Computed values

Formula & Space group & System & Method & Remark & Result & lab value \\
\hline
orthorhombic MoSSe & Pnma & atomically thin sheet, 3 layers & r2SCAN+D3(BJ) & - & ionisation energy 5.34 eV & - \\
monoclinic NiPd₂Sb₄ & Cm & - & DFT-PBEsol & - & ΔEf -0.30 eV/atom & - \\
monoclinic LiSbSe₂ & Cm & - & DFT (LDA) & - & ΔEf -0.64 eV/atom & - \\
monoclinic Co₂Cu (001) & P2/m & 18.2 Å film & DFT-r2SCAN & - & work function Φ 4.94 eV & - \\
tetragonal MgSc & P4/mmm & - & DFT (LDA) & - & mass density 2.648 g/cm³; mean nearest-neighbour distance 3.044 angstrom; mean nearest-neighbour (NN) distance of scandium for a coordination number of 12 3.200 angstrom; mean nearest-neighbour (NN) distance of magnesium for a coordination number of 12 3.200 angstrom & - \\
Li2Co3NbO8 & R-3m & neutral Co vacancy, 28-atom cell, from the pure elements & DFT-PBEsol & - & formation energy E_f 2.86 eV & - \\
monoclinic AsIn₄PSb₂ & Cm & silicon incorporated on the antimony sublattice (Si(Sb)) (site 2 of 2), under +3% of biaxial strain in the (001) plane (on the ordered crystal's own axes), 12.5% Si & DFT (LDA) & - & near-Fermi-level density of states (DOS, window half-width ≈ 0.4 eV) 0.126 states/eV per atom & - \\
monoclinic GeSiTiZr & Pm & neutral silicon-on-germanium antisite defect (Si(Ge)) (next to 2 Si, 5 Ti and 2 Zr), 32-atom cell, from the pure elements & PET-OMat-S (machine-learned potential) & - & formation energy E_f -0.35 eV & - \\
Li2ZnSnSe4 & I-4 & - & DFT (LDA) & - & calculated largest energy gap near the Fermi level 1.346 eV; calculated highest occupied to lowest unoccupied eigenvalue gap 1.346 eV & Li2ZnSnSe4 (Pc): band gap = 2.0 eV (powder, diffuse reflectance) \\
trigonal In₂SSe & P3̄m1 & - & revPBE+D3(BJ) & - & ΔEf -0.54 eV/atom & - \\
cubic hafnium(IV) telluride (HfTe₂) & Fd3̄m & (001)-oriented surface, 14.1 Å film & DFT-r2SCAN & doubtful: the gap is so narrow that the bands may be crossed or inverted & calculated Eg 0.08 eV & - \\
alpha-tungstia & P4/ncc & niobium incorporated on the tungsten sublattice (Nb(W)), 1 in 8 & DFT-r2SCAN & doubtful: the moment doesn't fit the electron count, so bands are partly filled on this k-mesh & calculated largest energy gap near the Fermi level 0.646 eV; calculated highest occupied to lowest unoccupied eigenvalue gap 0.000 eV & undoped WO3 (phase not stated): band gap = 2.7 eV (indirect, approximate) \\
monoclinic Ge₃N₈Si₂Sn & Pm & neutral nitrogen-on-germanium antisite defect (N(Ge)) (site 2 of 3), 28-atom cell, from the pure elements & MACE-MPA-0 (machine-learned potential) & - & formation energy E_f 7.33 eV & - \\
Zr3Si3N8 & R3 & neutral N vacancy (next to 3 Si), 28-atom cell & DFT-HSE06 & - & calculated largest energy gap near the Fermi level 1.617 eV; calculated highest occupied to lowest unoccupied eigenvalue gap 0.000 eV; total spin moment ms of the cell 1 μ_B; largest local spin magnetic moment μ_spin 0.080 μ_B & - \\
indium monobismuthide (InBi) & - & thin film exposing the (100) face, about 12 Å thick & DFT (LDA) & doubtful & near-Fermi-level density of states (DOS, window half-width ≈ 0.2 eV) 0.449 states/eV per atom & - \\
rhombohedral CoNiSi₃V & R3m & - & optB88-vdW & - & near-Fermi-level density of states (DOS, window half-width ≈ 0.4 eV) 0.566 states/eV per atom & - \\